formula, space group, theory, bulk modulus [GPa], measured
LaNiGe, "P4/nmm, #129", DFT-r2SCAN, 66, -
skutterudite Sn3Ir2S3, R-3, DFT-r2SCAN, 114, -
B20 chromium monogermanide, -, DFT-PBEsol, 172, -
Fe₃Ni₄Al₈, "Pm-3m, #221", DFT-r2SCAN, 143, -
ordered Hf₀.₅Zr₀.₅NI₀.₅Br₀.₅, "Pm, #6", DFT-r2SCAN, 30, -
Rb₄Nb₁₂O₁₉, "I4/mmm, #139", DFT-r2SCAN, 138, -
KHf₄Si₆Te₂, "Cmmm, #65", r2SCAN+rVV10, 85, -
Nb2S, P4/nmm, r2SCAN+rVV10, 101, -
In2Nb4N3, P-6m2, DFT-r2SCAN, 195, -
Mg₂Pt₅Ge, "Pbam, #55", DFT-r2SCAN, 190, -
ScAl₇O₁₂, "Pc, #7", DFT-r2SCAN, 242, -
ZnSc₄Ga₂SnS₁₂, "P2₁, #4", DFT-r2SCAN, 35, -
InAl₂F₉, "P321, #150", DFT-r2SCAN, 27, -
NiSbO4, I41md, DFT-r2SCAN, 196, -
Ti₄WN₅, "I4/m, #87", DFT-r2SCAN, 313, -
ThSnSe₃, "Cmcm, #63", r2SCAN+rVV10, 65, -
ordered NaSn₀.₇₅Ge₀.₂₅P, "R3m, #160", r2SCAN+rVV10, 37, -
HfNb5C6, C2/m, DFT-r2SCAN, 301, -
CdI2-type tin diselenide, -, r2SCAN+rVV10, 33, -
SrLa₂Cu₂O₆, "I4/mmm, #139", DFT-r2SCAN, 142, -
ThB2O5, P3121, DFT-r2SCAN, 216, -
Sc₃TaMo₄O₂₀, "P-1, #2", r2SCAN+U, 33, -
Ba2GaNbO6, P-3m1, DFT-r2SCAN, 149, -
long-period superstructure ε-Cu₃Sn, -, DFT-r2SCAN, 125, Cu3Sn (Pmmn): bulk modulus 113.8 GPa (ultrasonic pulse-echo)
LaTaNi₂Si₂, "P6₃/mmc, #194", DFT-r2SCAN, 138, -
Hf₅Ti₂N₈, "C2/m, #12", DFT-r2SCAN, 261, -
Si₃As₂H₆, "I-43m, #217", DFT-r2SCAN, 3, -
Sr₂Dy₂Cu₄Mg₂S₉, "C2/m, #12", DFT-r2SCAN, 64, -
TcSi15N31F, R3, DFT-r2SCAN, 332, -
Hf₄TiN₄, "I4/m, #87", DFT-r2SCAN, 227, -
KCu3WS4, P2, DFT-r2SCAN, 23, -
Ti₃Ru₄Sb₂, "R3m, #160", DFT-r2SCAN, 198, -